Calculated properties

Crystal & Symmetry & Functional & Remark & Result & experiment \\
\hline
CaFeVO5 & P-1 & r²SCAN+U & - & energy of formation -2.51 eV/atom & - \\
FeVSiO5 & C2/c & DFT (r2SCAN) & - & energy of formation -2.47 eV/atom & - \\
orthorhombic gersdorffite (nickel arsenide sulfide) & - & DFT-PBE & - & density 5.93 g/cm³; energy above competing phases 8 meV/atom; cohesive energy 3.92 eV/atom; states at Fermi level 0.65 per eV per atom & NiAsS (gersdorffite): density = 5.964 g/cm³ (299 K, X-ray cell volume) \\
LaPd2Al3 & C2/m & DFT (r2SCAN) & - & density 6.28 g/cm³; energy above competing phases 46 meV/atom; cohesive energy 4.65 eV/atom; states at Fermi level 0.45 per eV per atom & - \\
CaMgTe2 & P4/nmm & r²SCAN+rVV10 & - & density 4.56 g/cm³; cohesive energy 3.69 eV/atom & - \\
NaCrH4 & P2_1/c & DFT (r2SCAN) & - & density 2.28 g/cm³; energy above competing phases 42 meV/atom; cohesive energy 2.42 eV/atom & - \\
PbBi2Te4 & R3m & r²SCAN+rVV10 & - & density 7.75 g/cm³; energy above competing phases 30 meV/atom; cohesive energy 2.91 eV/atom & PbBi2Te4 (trigonal, R-3m): density = 7.93 g/cm³ (X-ray density) \\
CaBe2Ge2-type UCo2P2 & - & DFT (r2SCAN) & the magnetic order is undecided & net moment 0.00 μB/atom & - \\
alpha-zirconium nitride iodide & Pmmn & hybrid DFT (HSE06) & - & computed least direct gap 2.20 eV & - \\
PrMgIrSn & F-43m & DFT (r2SCAN) & - & density 9.60 g/cm³; energy above competing phases 237 meV/atom & - \\
β-anhydrous magnesium chloride & P-3m1 & vdW-DF3-opt2 & - & energy of formation -2.09 eV/atom & MgCl2 (chloromagnesite, R-3m): formation enthalpy = -641.62 kJ/mol, or -2.2166 eV/atom (298 K) \\
RbPrTe2 & R-3m & DFT-PBE & - & density 4.91 g/cm³; energy above competing phases -114 meV/atom & - \\
WMn4B5 & I4_1/a & DFT (r2SCAN) & - & largest atomic moment 2.44 μB; magnetisation 1.22 T; size of the spin polarisation at Fermi level 36 %; lead of parallel spins over the best other order 9 meV per magnetic atom & - \\
K2Mg(CO3)2 & P63mc & r²SCAN+rVV10 & - & energy of formation -2.08 eV/atom & - \\
SrMn2UO6 & Fm-3m & r²SCAN+U & - & energy of formation -1.95 eV/atom & - \\
CaMo2N2 & R-3m & DFT (r2SCAN) & - & density 6.94 g/cm³; energy above competing phases 187 meV/atom; cohesive energy 5.26 eV/atom; states at Fermi level 0.37 per eV per atom & - \\
V2N & Pnnm & derived from PBEsol and from the RPA on formation and cohesion (on PBE's orbitals) & - & correction by the RPA to the formation energy 0.17 eV per atom & - \\
mercuric bromoiodide (HgIBr) & P2_13 & r²SCAN+D4 & - & computed least direct gap 2.44 eV & HgIBr (alloy, Cmc21): band gap = 2.7 eV (approximate absorption edge from UV-vis diffuse reflectance) \\
iron tetrapolyvanadate (Fe2V4O13) & P-4 & r²SCAN+U & - & net moment 0.00 μB/atom & - \\
KCo4Se4 & I4/mmm & DFT (r2SCAN) & - & energy of formation -0.43 eV/atom & - \\
KIr2Si2 & I4/mmm & DFT (r2SCAN) & - & computed band gap 0.00 eV & - \\
Fe3F8 & C2/m & r²SCAN+U & - & largest atomic moment 4.01 μB; magnetisation 0.50 T; lead of parallel spins over the best other order -34 meV per magnetic atom & - \\
LuZr2O5F & P3m1 & r²SCANh & - & net moment 0.00 μB/atom & - \\
Na2CuN & Pnma & hybrid DFT (HSE06) & - & energy of formation 0.06 eV/atom & - \\
UZr2O6 & Pmmn & r²SCAN+rVV10 & - & net moment 0.00 μB/atom & - \\
Li3Ni5Si2 & R-3m & DFT (r2SCAN) & - & shear modulus 78 GPa; Young's modulus 198 GPa & - \\
TiAs2Se5 & C2 & hybrid DFT (HSE06) & - & computed least direct gap 0.50 eV & - \\
lithium trifluoroberyllate (LiBeF3) & R-3c & PBE0 & - & computed least direct gap 11.17 eV; density 2.52 g/cm³; energy above competing phases 104 meV/atom & - \\
CaMnO2(OH)2 & C2/c & DFT-PBE & - & volume 10.6 Å³/atom & - \\
CuSiB6 & Cmce & HSEsol & - & net moment 0.00 μB/atom & - \\
Li2AlMoO4 & P4_122 & r²SCAN+U & - & volume 9.2 Å³/atom & - \\
CaCu2S2 & I4_1/amd & hybrid DFT (HSE06) & - & net moment 0.00 μB/atom & - \\